Calculated properties

crystal  symmetry  case  functional  result  experimental value
Co2Rh (10-11)  P63/mmc  -  r2SCAN  work function 4.43 eV  -
YFeRu (121)  Imma  -  r2SCAN  work function 3.39 eV  -
Co2CrGe Heusler alloy  -  -  r2SCAN+rVV10  bulk elastic modulus 229 GPa  -
Ru4B  P-3m1  -  r2SCAN  net magnetic moment μ 0.00 μ_B/atom  -
MnAl3Ge  R-3m  -  r2SCAN  net magnetic moment μ 0.00 μ_B/atom  -
Al3NbO6  P1  no spin  r2SCAN  V/N 9.9 Å³/atom  -
ThFe4Al8  I4/mmm  -  r2SCAN  largest atom-resolved magnetic moment 2.12 μB; net magnetization 0.00 T; magnitude of the spin polarization at the Fermi level 0.00 %; energy gain of the FM state over the most stable alternative spin configuration -20 meV per magnetic atom  ordered moment = 1 μB (powder, for Fe, 1.5 K, neutron diffraction)
Zn4TiO5  P-6m2  -  r2SCAN+U  net magnetic moment μ 0.04 μ_B/atom  -